- alpha-copper indium diselenide, uniaxial [110] strain of +3%: PET-MAD-S 1.6 (machine-learned potential) average volume per atom 24.8 Å³ per atom; vs observed: unstrained CuInSe2 (I-42d): volume = 24.26 Å³/atom (diffraction)
- Ba3ZrTi2O9 [Pmm2, no. 25], under biaxial strain of +1.2% in the (001) plane: PBE average volume per atom 14.2 Å³ per atom
- La3Ga5MnO14 [P321, no. 150]: PBE+U average volume per atom 13.3 Å³ per atom
- ordered AlSb0.25As0.75 [P-43m, no. 215]: BLYP average volume per atom 26.2 Å³ per atom
- HfZr2Ta3N6 [Pmm2]: PET-MAD-S 1.6 (machine-learned potential) average volume per atom 11.4 Å³ per atom
- Hf2Ti2C3N [R-3m], -1% biaxial strain in the (0001) plane: PBEsol average volume per atom 10.7 Å³ per atom
- FeCo3Ni [R3m, no. 160]: PBEsol average volume per atom 10.5 Å³ per atom
- Lu2CoIn3 [P63/mmc, no. 194], uniaxial [0001] strain of +2.4%: MACE-MPA-0 (machine-learned potential) average volume per atom 21.8 Å³ per atom
- Ba2BiTaS6 [Fm-3m, no. 225], external pressure of 4 GPa: PBE average volume per atom 25.9 Å³ per atom
- monoclinic hafnium oxide, under biaxial strain of +1.5% in the (001) plane: PBEsol average volume per atom 11.5 Å³ per atom; vs observed: unstrained HfO2 (P21/c): volume = 11.53 Å³/atom (diffraction)
- Ca2TiSnO6 [P4/mmm, no. 123], external pressure of 12 GPa: PBEsol average volume per atom 11.5 Å³ per atom
- ordered K0.5Li0.5TaO3 [R32, no. 155]: SevenNet-0 (machine-learned potential) average volume per atom 12.4 Å³ per atom